{"compound": "ScAlBN3", "space_group": "P3m1", "method": "r2SCAN+rVV10", "mean atomic volume [Å³/atom]": 10.2}
{"compound": "zinc-blende GaSb", "space_group": "F-43m", "method": "r²SCAN", "mean atomic volume [Å³/atom]": 28.7}
{"compound": "HfTiZr2O8", "space_group": "C222", "method": "MACE-MPA-0 (machine-learned potential)", "mean atomic volume [Å³/atom]": 14.0}
{"compound": "Zr3Ge3N8", "space_group": "C2", "system": "-1% (100) biaxial strain", "method": "r²SCAN", "mean atomic volume [Å³/atom]": 12.7}
{"compound": "SrO2", "space_group": "Cmmm", "system": "at 4 GPa", "method": "rev-vdW-DF2", "mean atomic volume [Å³/atom]": 13.8, "expt.": "SrO2 (I4/mmm) at ambient pressure: volume 13.76 Å³/atom (diffraction)"}
{"compound": "TaNbN2", "space_group": "P3m1", "method": "GGA-PBEsol", "mean atomic volume [Å³/atom]": 12.8}
{"compound": "cubic PbTiO3", "space_group": "Pm-3m", "system": "initialized in Pm-3m symmetry", "method": "GGA-PBE", "mean atomic volume [Å³/atom]": 12.5, "expt.": "PbTiO3 (P4mm): volume 12.62 Å³/atom (298 K, diffraction)"}
{"compound": "rock-salt GeSe", "method": "r2SCAN+SOC", "mean atomic volume [Å³/atom]": 22.2, "expt.": "GeSe (Pnma): volume 22.91 Å³/atom (diffraction)"}
{"compound": "cubic ReO3", "space_group": "Pm-3m", "method": "GGA-PBE", "mean atomic volume [Å³/atom]": 13.4, "expt.": "volume 13.02 Å³/atom (diffraction)"}
{"compound": "InGa3Sb4", "space_group": "Pm", "system": "uniaxial strain ε = -4.5% along [001]", "method": "PET-MAD-S 1.6 (machine-learned potential)", "mean atomic volume [Å³/atom]": 29.7}
{"compound": "Cd2SSe", "space_group": "P-4m2", "system": "-3.6% (001) biaxial strain", "method": "GGA-PBE", "mean atomic volume [Å³/atom]": 27.0}
{"compound": "Nb2WMoS8", "space_group": "P-6m2", "system": "uniaxial strain ε = -0.5% along [11-20]", "method": "rev-vdW-DF2", "mean atomic volume [Å³/atom]": 18.5}
{"compound": "Co3NiSi8", "space_group": "C2/m", "system": "-0.5% biaxial strain in the (001) plane", "method": "GFN1-xTB (tight binding)", "mean atomic volume [Å³/atom]": 13.8}
{"compound": "Ga3AlAs3Sb", "space_group": "Cm", "method": "MACE-MPA-0 (machine-learned potential)", "mean atomic volume [Å³/atom]": 25.0}
{"compound": "MoGaAs", "space_group": "I4mm", "system": "+1.6% (110) biaxial strain", "method": "LDA", "mean atomic volume [Å³/atom]": 15.0}
{"compound": "BiSbTe3", "space_group": "R3m", "system": "uniaxial strain ε = -0.75% along [11-20]", "method": "PET-MAD-S 1.6+D3(BJ) (machine-learned potential)", "mean atomic volume [Å³/atom]": 33.8}